Calculated properties

ferric fluoride (Pm-3m) / r2SCAN+U / largest atomic moment: 4.08 μB / magnetisation: 0.00 T / lead of parallel spins over the best other order: -175 meV per magnetic atom [observed: FeF3 (R-3c): saturation magnetisation = 0.004 T (300 K, weak ferromagnetic moment); FeF3 (pyrochlore, Fd-3m): ordered moment = 3.32 μB (for Fe, neutron diffraction)]
Cs2MnCl4 (I4/mmm) / r2SCAN+U+rVV10 / largest atomic moment: 4.47 μB / magnetisation: 0.00 T / lead of parallel spins over the best other order: -27 meV per magnetic atom [observed: ordered moment = 4.9 μB (α (low-temperature, K2NiF4 type), for Mn, 4.2 K, neutron diffraction)]
orthorhombic manganese monophosphide / r²SCAN / largest atomic moment: 2.25 μB / magnetisation: 0.00 T / size of the spin polarisation at Fermi level: 0.0 % / lead of parallel spins over the best other order: -26 meV per magnetic atom [observed: ordered moment = 1.29 μB (for Mn, roughly, in the ferromagnetic phase), saturation moment per atom = 0.65 μB (MnP type, saturation magnetisation)]
manganous oxide (Pm-3n) / r2SCAN+U / largest atomic moment: 4.03 μB / magnetisation: 0.00 T / lead of parallel spins over the best other order: -113 meV per magnetic atom [observed: MnO (Fm-3m): ordered moment = 5 μB (for Mn, neutron diffraction)]
CuMnCl4 (I-4m2) / r2SCAN+U (remark: the magnetic order is undecided) / largest atomic moment: 4.45 μB / magnetisation: 0.35 T / size of the spin polarisation at Fermi level: 100 % / lead of parallel spins over the best other order: -6 meV per magnetic atom
FeCoB (P4/mbm) / r²SCAN / largest atomic moment: 2.47 μB / magnetisation: 1.64 T / size of the spin polarisation at Fermi level: 70 % / lead of parallel spins over the best other order: 117 meV per magnetic atom
MnFe6PtN2 (P4/mmm) / r²SCAN / largest atomic moment: 3.11 μB / magnetisation: 2.10 T / size of the spin polarisation at Fermi level: 66 % / lead of parallel spins over the best other order: 20.9 meV per magnetic atom
Mn2RuTlTe (P4/nmm) / r²SCAN / largest atomic moment: 3.69 μB / magnetisation: 0.00 T / size of the spin polarisation at Fermi level: 0.0 % / lead of parallel spins over the best other order: -235 meV per magnetic atom
LaMnFeO6 (P312) / r²SCAN / largest atomic moment: 2.42 μB / magnetisation: 0.00 T / lead of parallel spins over the best other order: -97 meV per magnetic atom